DFT results

ordered Zr₀.₅Ti₀.₅O₂ [I4̄m2] was studied in MACE-MPA-0+D3(BJ) (machine-learned potential), where its volume equals 13.2 Å³/atom.

Within PBE+U, NaFe₃O₂F₆ [P2₁/c] is found to have a volume of 11.9 Å³/atom.

Within PBE, ordered PbSe₀.₅Te₀.₅ [P3m1] is found to have a volume of 41.1 Å³/atom.

cadmium dolomite (MgCdC₂O₆) was studied in PBE, where its volume equals 10.7 Å³/atom. Measurements on it find a volume of 10.30 Å³/atom (diffraction).